Simulation summary

Within MACE-MPA-0 (machine-learned potential), Ru<sub>3</sub>Al (Fm-3m) (under 12 GPa) is found to have a volume of 13 Å³/atom.

zinc-blende cadmium(II) sulfide (F-43m) ((111) in-plane biaxial strain of +1.5%) was studied in PBEsol, where its energy relative to the unstrained cell equals 3.052 meV/atom and its mean in-plane stress, positive in tension equals 1.491 GPa.

rock-salt scandium monophosphide was studied in PW91, where its density of states at the Fermi level equals 0.126 states/eV per atom.

Ba<sub>2</sub>TiZrO<sub>6</sub> (P4/mmm) was studied in SevenNet-l3i5 (machine-learned potential), where its elastic constant C44 equals 90.43 GPa, its Poisson's ratio (Hill average) equals 0.249, its longitudinal speed of sound in a polycrystal equals 6.863 km/s, its transverse speed of sound in a polycrystal equals 3.969 km/s and its elastic Debye temperature equals 540.1 K.

Within RPBE, Cu (Fm-3m) is found to have a volume of 12 Å³/atom. When Cu (Fm-3m) is measured, the volume is 11.83 Å³/atom (diffraction).

Within LDA, tetragonal strontium molybdate(VI) is found to have a theoretical smallest direct gap of 3.582 eV.

CuAu-ordered GaAlAs<sub>2</sub> ((001) in-plane biaxial strain of -0.5%) was studied in HSE06@PBE, where its theoretical band gap equals 1.6 eV.

Within PBE, Ge2STe (Pm) is found to have a volume of 27 Å³/atom.

MgCd<sub>4</sub>S<sub>5</sub> (R3m) was studied in PBE, where its formation energy equals -0.8 eV/atom.

Within LDA, cubic barium plumbate (remark: doubtful: it includes the strain energy of another functional's geometry) is found to have a formation energy of -2.0 eV/atom.

Within PBE, Ni<sub>3</sub>PtSi<sub>4</sub> (Pm) (shear strain of +4.5% between the [100] and [010] directions) is found to have a density of states within about 0.2 eV of the Fermi level of 0.307 states/eV per atom, an energy relative to the unstrained cell of 8.753 meV/atom and a shear stress of 4.749 GPa.

Within revPBE, Rb4SnO4 (P-1) (remark: doubtful: it includes the strain energy of another functional's geometry) is found to have a formation energy of -1.3 eV/atom.